{"formula": "MnFePtNi9", "sg": "#99", "case": "-1% isotropic strain within the (110) plane", "xc": "SevenNet-0 (machine-learned potential)", "average volume per atom [Å³/atom]": 11.3}
{"formula": "AlB2-type YSi2", "xc": "DFT (PBE)", "electronic DOS in a window of about ±0.2 eV centered on the Fermi energy [states/eV per atom]": 0.586}
{"formula": "LaLuAl2O6", "sg": "I-42m", "xc": "MACE-MPA-0 (machine-learned potential)", "remark": "without LO-TO splitting", "highest-frequency Γ mode without LO–TO splitting [1/cm]": 748}
{"formula": "Li2CdSiSe4", "sg": "#82", "case": "+2.4% isotropic strain within the (001) plane", "xc": "DFT (PBEsol)", "average volume per atom [Å³/atom]": 24.3}
{"formula": "PdNiGe2", "sg": "Pmc21", "xc": "DFT (PBEsol)", "a-axis length [Å]": 3.453, "b-axis length [Å]": 6.009, "lattice parameter c [Å]": 5.567, "ρ [g/cm^3]": 8.924, "mean nearest-neighbour (NN) spacing [Å]": 2.392, "shortest Ge–neighbor distance in the first coordination shell [Å]": 2.364}
{"formula": "InGa2Sb3", "sg": "#44", "xc": "DFT (PBE)", "minimum optical phonon frequency ω_min at the Γ point (imaginary modes negative) [1/cm]": 44.65}
{"formula": "HfZr2O6", "sg": "#5", "xc": "DFT (PBE)", "conduction-band effective mass [mₑ]": 0.63}
{"formula": "AuCu5Sn4Bi2", "sg": "#8", "case": "(001) biaxial strain, ε_∥ = -2.25%, ε_⊥ = 0", "xc": "r2SCAN meta-GGA", "mean nearest-neighbour (NN) spacing [Å]": 2.620, "shortest Au–neighbor distance in the first coordination shell [Å]": 2.564, "distance from Au to its farthest first-shell neighbor [Å]": 2.984}
{"formula": "Si3CO8", "sg": "#5", "case": "-0.75% isotropic strain within the (001) plane", "xc": "DFT (PBEsol)", "direction-averaged hole mass m_h (harmonic mean) [mₑ]": 2.206, "strain energy [meV per atom]": 0.413, "half-trace of the in-plane stress tensor (compression negative) [GPa]": -0.786}
{"formula": "HfTa4C5", "sg": "#12", "xc": "PET-OMAD-S (machine-learned potential)", "average volume per atom [Å³/atom]": 11.2}
{"formula": "Ti2Ru3RhAl2", "sg": "#123", "case": "-1% isotropic strain within the (001) plane", "xc": "DFT (PBE)", "electronic DOS in a window of about ±0.2 eV centered on the Fermi energy [states/eV per atom]": 0.337, "strain energy [meV per atom]": 4.245, "half-trace of the in-plane stress tensor (compression negative) [GPa]": -4.303}
{"formula": "BaC2", "sg": "#139", "case": "in the SrC2 lattice", "xc": "B3PW91", "computed VBM–CBM gap [eV]": 2.30}
{"formula": "zinc-blende InP", "sg": "F-43m", "xc": "LAK", "isotropic shear modulus μ (Hill approximation) [GPa]": 36.35, "Young's modulus (Voigt–Reuss–Hill average) [GPa]": 92.51, "second-order elastic constant C11 [GPa]": 98.37, "second-order elastic constant C12 [GPa]": 52.41, "second-order elastic constant C44 [GPa]": 49.44, "lab value": "shear modulus 36.5 GPa (zincblende, isotropic polycrystal average), Young's modulus 86 GPa, C11 101 GPa, C12 56.1 GPa (zincblende, 300 K), C44 46 GPa"}
{"formula": "PtPdSi2", "sg": "#26", "case": "(001) biaxial strain, ε_∥ = +3%, ε_⊥ = 0", "xc": "PET-OMat-S (machine-learned potential)", "strain energy [meV per atom]": 26.91, "half-trace of the in-plane stress tensor (compression negative) [GPa]": 8.710}
{"formula": "InGaO3", "sg": "I4/mcm", "case": "at 2.5 GPa", "xc": "DFT (PBEsol)", "dilatation ΔV/V [%]": -1.534}
{"formula": "GaAl", "sg": "#12", "case": "+1% isotropic strain within the (001) plane", "xc": "MACE-MPA-0 (machine-learned potential)", "average volume per atom [Å³/atom]": 17.4}